When GePdZr2 (No. 123) is calculated with DFT (r2SCAN), the crystal density is 8.169 g/cm3, the mean nearest-neighbour distance is 2.903 Å, the unit-cell parameter a is 3.117 Å, the cell parameter along the c axis is 7.563 Å and the mean Ge-site bond distance (CN = 12) is 2.977 Å. We ran PET-MAD-S 1.6 (machine-learned potential) on C6HfSi4Zr (No. 8) (remark: without LO-TO splitting) and found that its highest-frequency Γ mode without LO–TO splitting is 813 cm⁻¹. When I5In4Rb (No. 87) (+1.5% biaxial strain in the (001) plane) is calculated with PET-OMAD-S (machine-learned potential), the strain energy per atom is 2.413 meV per atom and the ⟨σ∥⟩ (tension positive) is 0.604 GPa. When Li2InAsS4 (I-42m) is calculated with PET-MAD-S 1.6 (machine-learned potential) (remark: without LO-TO splitting), the highest-frequency Γ mode without LO–TO splitting is 393 cm⁻¹. We ran hybrid DFT (HSE06) on MgCd2Zn5O8 (P3m1) and found that its calculated minimum vertical band gap is 1.827 eV. When AlSe3TeTlZn (No. 1) (-0.5% biaxial strain in the (001) plane) is calculated with hybrid DFT (HSE06), the distance from selenium to the furthest atom in its first coordination sphere is 2.690 Å and the relative change in the (001) interplanar spacing is 0.474 %. When In4Pt3 (No. 166) is calculated with DFT (PBEsol), the lowest ω_opt(Γ) (< 0 if imaginary) is 36.78 cm⁻¹. Experiment gives ZnO (P63mc) a band gap of 3.2 eV (300 K). When wurtzite ZnO (P63mc) is calculated with r2SCANh, the calculated bandgap energy is 2.11 eV. When CuK3O2 (No. 72) is calculated with DFT (r2SCAN) (remark: doubtful), the hole effective mass mh* harmonically averaged over directions is 7.754 mₑ. We ran DFT (PBEsol) on Sc6Ru2LiAg3 (I4mm) and found that its calculated bandgap energy is 0.00 eV. We ran rev-vdW-DF2 on B4Co2LaRu2Y (No. 21) (+1.5% uniaxial strain along [100]) and found that its volume per atom is 14.0 Å^3/atom. When graphite (C) (P63/mmc) (+1.2% shear strain between [11-20] and [0001]) is calculated with rVV10, the strain energy per atom is 0.018 meV per atom and the shear stress is 0.055 GPa. Experiment gives unstrained Bi2STe2 (R-3m) a band gap of 0.22 eV (polycrystal, from the Seebeck coefficient against temperature). When tetradymite Bi2STe2 (+1.2% shear strain between [11-20] and [0001]) is calculated with B3LYP, the calculated bandgap energy is 1.15 eV. We ran DFT (r2SCAN) on Au7Sn (No. 225) and found that its volume per atom is 18.2 Å^3/atom. Measurements on CdGa2S4 (I-4) find a hole mass of 0.59 m_e (single crystal, 10 K, analysis of measured exciton spectra). We ran DFT (PBEsol) on CdGa2S4 (P-42m) (remark: doubtful) and found that its hole effective mass mh* harmonically averaged over directions is 0.862 mₑ. We ran DFT (r2SCAN) on As2Ga3InP2 (No. 160) (+3.38% shear strain between [0001] and [1-100]) and found that its strain energy per atom is 3.259 meV per atom and its shear stress is 1.365 GPa.